Calculated properties

| crystal | symmetry | case | theory | average volume per atom [Å³/atom] | measured |
|---|---|---|---|---|---|
| CaYSeS | P4mm, tetragonal | - | GGA-PBEsol | 22 | - |
| NbSiSe | P4/nmm, tetragonal | biaxially strained by +0.8% in the (001) plane | rev-vdW-DF2 | 18 | - |
| Nb$_2$Re$_2$STe$_7$ | P3m1, trigonal | - | r2SCAN+rVV10 | 26 | - |
| HfNb3C3Si | R3m | - | MACE-MPA-0 (machine-learned potential) | 13 | - |
| Cs$_3$FeO$_4$ | I4/mmm, tetragonal | - | HSE06 hybrid DFT | 23 | - |
| LiH$_3$N$_3$C$_3$Se$_3$Cl | R3m, rhombohedral | - | r2SCAN meta-GGA | 18 | - |
| H$_6$SeSBr$_2$ | R3m, rhombohedral | biaxially strained by +1% in the (0001) plane | rev-vdW-DF2 | 16 | - |
| h-boron nitride | - | biaxially strained by -3% in the (0001) plane | rev-vdW-DF2 | 8 | unstrained BN (P63/mmc): volume = 9.04 Å³/atom (diffraction) |
| RhCoAl | Fmmm, orthorhombic | - | GGA-PBEsol | 14 | - |
| Au$_2$CuSbS$_4$ | I-42m, tetragonal | - | PET-MAD-S 1.6 (machine-learned potential) | 22 | - |
| manganese aluminum boride MAB phase | - | 120° spin spiral | GGA-PBEsol | 9 | Mn2AlB2 (Cmmm): volume = 9.35 Å³/atom (diffraction) |
| Cu3AlTe4 | I-42m | +1% uniaxial strain along [001] | PET-OMAD-S (machine-learned potential) | 26 | - |
| MgSc2Fe | P4/mmm | +1% biaxial strain in the (001) plane | SevenNet-0 (machine-learned potential) | 20 | - |
| Mg$_2$SnS$_2$Te | P3m1, trigonal | - | PET-MAD-S 1.6 (machine-learned potential) | 23 | - |
| alpha-sodium cobalt oxide | - | [1-100] axis strained uniaxially by -0.5% | PET-OMat-S (machine-learned potential) | 10 | - |
| Sc$_2$AuIn | P4/mmm, tetragonal | - | HSE06 hybrid DFT | 21 | - |
| CoCd2 | Fddd | - | GGA-PBEsol | 17 | - |
| MgCaSTe | Amm2, orthorhombic | - | r2SCAN meta-GGA | 27 | - |
| GaB$_5$P$_6$ | P3m1, trigonal | - | GFN1-xTB (tight binding) | 14 | - |
| Cd3MgO4 | Cmmm | - | GGA-PBEsol | 12 | - |
| KCO$_2$H | Cmcm, orthorhombic | biaxially strained by -1% in the (100) plane | HSE06 hybrid DFT | 14 | - |
| Mn$_3$Pt$_7$ | C2/m, monoclinic | AFM, alternating (010) planes | GGA-PBEsol | 14 | - |
| Zr$_3$NiGe$_2$Si$_2$ | Pmm2, orthorhombic | - | MACE-MPA-0 (machine-learned potential) | 17 | - |
| Au$_2$AgSn | P4/mmm, tetragonal | - | r2SCAN meta-GGA | 19 | - |